Calculated properties

Within PBEsol0, ZrSiS₄ in I4₁/amd, tetragonal (at 2 GPa) is found to have a calculated band gap of 3.18 eV.
Within DD-RSH-CAM, SbNS₂Cl₆ in Immm, orthorhombic (at 4 GPa) is found to have a calculated band gap of 3.07 eV.
SrMgGa₄ in P6̄m2, hexagonal was studied in HSE06, where its calculated band gap equals 0.00 eV.
Within PBEsol, Sc₂FeAlC in P4/mmm, tetragonal (at 9 GPa) is found to have a calculated band gap of 0.00 eV.
Within HSE06+D3(BJ), InSbSSe₂ in P3m1, trigonal (-0.5% axial strain in the [112̄0] direction) is found to have a calculated band gap of 0.85 eV.
When Au5Al2 (orthorhombic) is measured, the band gap is 0 eV (metallic, no gap). Au₅Al₂ in C2/c, monoclinic was studied in LDA, where its calculated band gap equals 0.00 eV.
Within HSE06, BaW₇O₉ in P4/mmm, tetragonal is found to have a calculated band gap of 0.00 eV.
MgWSe₄ in P2/c, monoclinic was studied in r2SCAN, where its calculated band gap equals 0.00 eV.
MoRu₄Al₃ in Cmmm, orthorhombic was studied in r2SCAN, where its calculated band gap equals 0.00 eV.
Experimentally, Ba2In2O5 (Ima2) has an optical gap of 2.94 eV (at an unstated temperature, by diffuse reflectance spectroscopy, on a polycrystal). orthorhombic barium indate (+2% axial strain in the [010] direction) was studied in DSH, where its calculated band gap equals 3.12 eV.
Au₃Ni₄ in C2/m, monoclinic was studied in LAK, where its calculated band gap equals 0.00 eV.
Within PBEsol, CsVAs2S7 in C2 is found to have a calculated band gap of 0.00 eV.
Within HSE06, HfPdFeGa in F4̄3m, cubic (remark: not the ground state) is found to have a calculated band gap of 0.00 eV.
Mg₂AgO₆I in R3, rhombohedral (R3 ordering, 88% unlike pairs) was studied in HSE06, where its calculated band gap equals 1.86 eV.
Experimentally, unstrained BeTe (F-43m) has a band gap of 2.8 eV (indirect). BeTe in F-43m (+2.4% uniaxial strain along [110]) was studied in HSE06, where its calculated band gap equals 2.49 eV.
TaW₇ in C2/m, monoclinic (+1.6% axial strain in the [100] direction) was studied in HSE06, where its calculated band gap equals 0.00 eV.
Within B3LYP, downeyite (selenium(IV) oxide) is found to have a calculated band gap of 5.35 eV.
Within HSE06, ordered AlAs₀.₂₅Sb₀.₇₅ in Pc, monoclinic is found to have a calculated band gap of 1.62 eV.
In3AlN3As in Pm (-1.2% biaxial strain in the (100) plane) was studied in PBEsol, where its calculated band gap equals 0.00 eV.
Ba₅Bi₄ in Cmce, orthorhombic was studied in SG4, where its calculated band gap equals 0.00 eV.
MgZrS2 in P63/mmc was studied in QSGW, where its calculated band gap equals 0.99 eV.
Au₄Ag₂In₃ in C2/m, monoclinic was studied in HSE06, where its calculated band gap equals 0.00 eV.
Within DD-r²SCANH, PbZrO₃ (PZO) in Amm2, orthorhombic (+0.75% axial strain in the [001] direction) is found to have a calculated band gap of 4.28 eV.
LiCdSeH in R3̄m, rhombohedral (with the lattice vectors of LiZnSeH) was studied in HSE06, where its calculated band gap equals 2.54 eV.